Calculated properties

Al1 C2 N3 Ti4 [R3m] by PET-OMat-S (machine-learned potential) => wavenumber of the lowest-lying optical phonon at the Brillouin zone centre (negative if imaginary) 133.8 1/cm
C6H7N3OS [P21/c], at 3 GPa by r²SCAN+D3(BJ) => volume 8.9 Å3/atom [experiment: C6H7N3OS (P21/c) at ambient pressure: volume = 9.96 Å³/atom (294 K, diffraction)]
Al6 Ni1 Rh5 [Cmmm] by HSE12 => density of states within about 0.4 eV of the Fermi energy 0.237 states/eV per atom
Bi3 La6 P1 Te2 [C2/m] by AM05 => theoretical electronic band gap 0.00 eV
Lu6 Se5 [C2/m], (001) in-plane biaxial strain of +1.6% by r2SCAN => density of states within about 0.4 eV of the Fermi energy 0.537 states/eV per atom, elastic strain energy 4.128 meV per atom, average in-plane stress (tensile positive) 1.819 GPa
Ag1 Au1 Ni6 [P4/mmm], ferromagnetic configuration by PBEsol => formation energy from the elements 0.15 eV/atom
N2 Ta1 Ti2 V1 [P4mm], (100) in-plane biaxial strain of -1% by r2SCAN => density of states within about 0.2 eV of the Fermi energy 0.451 states/eV per atom, elastic strain energy 3.110 meV per atom, average in-plane stress (tensile positive) -4.208 GPa
S3 Se1 Sn2 [P-1], (001) in-plane biaxial strain of -3.6% by r²SCAN+D3(BJ) => unit-cell parameter a 6.246 Å, cell length b 7.132 Å, unit-cell parameter c 7.406 Å, density 5.006 g/cm3, mean nearest-neighbour (NN) spacing 2.558 Å, smallest first-neighbour distance of selenium 2.648 Å
Ga2 In1 Sb5 Y2 [I4mm] by r2SCAN (remark: doubtful) => density of states within about 0.2 eV of the Fermi energy 0.409 states/eV per atom
As2 Co1 La1 [P4/nmm], in the unit cell of LaCoSb2 by PBEsol => mean nearest-neighbour (NN) spacing 2.805 Å, first-shell ⟨d⟩ at the As site 2.928 Å
Al4 Fe3 Mn2 [P-3m1], at 12 GPa by PBEsol => density of states within about 0.2 eV of the Fermi energy 0.840 states/eV per atom, spin polarization ratio near the Fermi energy -23.72 %, largest local spin magnetic moment μ_spin 1.525 μ_B
Cl6 Cs2 Np1 [Fm-3m] by PBEsol => isotropic aggregate VS 1.080 km s⁻¹, θD from the mean sound velocity 112.8 K
C7H7NO2Te4 [P21/c] by r²SCAN+rVV10 => conduction-band effective mass 3.24 m₀
p-chloranil (C6Cl4O2), at 1.5 GPa by LDA => direction-averaged hole mass mh (harmonic mean) 1.840 m₀
LaCdSbS [R-3m] by MACE-MPA-0 (machine-learned potential) => bulk modulus K 47 GPa
Hf1 Mg4 Sc6 Zr1 [I4/mmm], (001) in-plane biaxial strain of -2% by HISS => density of states within about 0.4 eV of the Fermi energy 0.678 states/eV per atom, average in-plane stress (tensile positive) -1.098 GPa